First-principles data

PET-MAD-S 1.6 (machine-learned potential) predicts that BaCaNH (P63mc) has a volume of 19.1 Å³ per atom. PET-OMat-S (machine-learned potential) gives the silver cadmium tin selenide Ag2CdSnSe4 (Aem2) a volume of 29.4 Å³ per atom. PBEsol gives YSc6InN8 (C2/m) (+3% biaxial strain in the (001) plane) a volume of 12.3 Å³ per atom. MACE-MPA-0 (machine-learned potential) gives SnSe (I4/mmm) a volume of 30.0 Å³ per atom. In experiments on SnSe (Fm-3m), the volume is 27.27 Å³/atom (diffraction). vdW-DF-cx gives Ti (Fm-3m) a volume of 16.9 Å³ per atom. In experiments on Ti (P63/mmc), the volume is 17.64 Å³/atom (diffraction). PBEsol predicts that RuCo2GeSi2 (Amm2) (uniaxial strain ε = +1% along [001]) has a volume of 11.7 Å³ per atom. HSE06 gives the Hf-Ag-Zn compound HfAgZn2 (Fm-3m) a volume of 16.7 Å³ per atom. r2SCAN gives Mg6GeO8 (Fm-3m) (-1.6% biaxial strain in the (001) plane) a volume of 9.6 Å³ per atom.